Simulation summary

When NaCuSe in No. 129 (+2% uniaxial strain along [110]) is calculated with DFT (PBEsol), the volume is 18.5 Å³/atom. When unstrained NaCuSe (P4/nmm) is measured, the volume is 19.11 Å³/atom (diffraction).
We ran PET-MAD-S 1.6 (machine-learned potential) on PbCdSSe in No. 156 and found that its volume is 24.9 Å³/atom.
We ran PW91 on InTe2 in No. 164 (+2% biaxial strain in the (001) plane) and found that its volume is 32.0 Å³/atom.
We ran PET-MAD-S 1.6 (machine-learned potential) on Ga4N3As in No. 156 (+1.5% uniaxial strain along [1-100]) and found that its volume is 13.8 Å³/atom.